BaS$_2$O$_6$ [R3] / HSE06+D3(BJ) / cell volume per atom: 19.4 A^3/atom
FrRbSe$_4$ [C2/m] / r2SCAN (remark: doubtful: it relaxed to a cell whose proportions differ from the given one's by over 8%) / cell volume per atom: 35.9 A^3/atom
Mg$_2$PAt [I$\bar{4}$2d] / PBEsol / cell volume per atom: 31.1 A^3/atom
Nb8Al [Fmmm] / PBEsol / cell volume per atom: 17.3 A^3/atom
Pd2CuAl [Fmmm] / HSE06 / cell volume per atom: 13.7 A^3/atom
CuCdGaS3 [Cm] / HSE06 / cell volume per atom: 21.0 A^3/atom
TaPt$_2$ [Immm] / TM / cell volume per atom: 15.6 A^3/atom [lab value: TaPt2 (Cmcm): volume = 15.90 Å³/atom (diffraction)]
Na2PH [I4mm] / PBEsol / cell volume per atom: 20.0 A^3/atom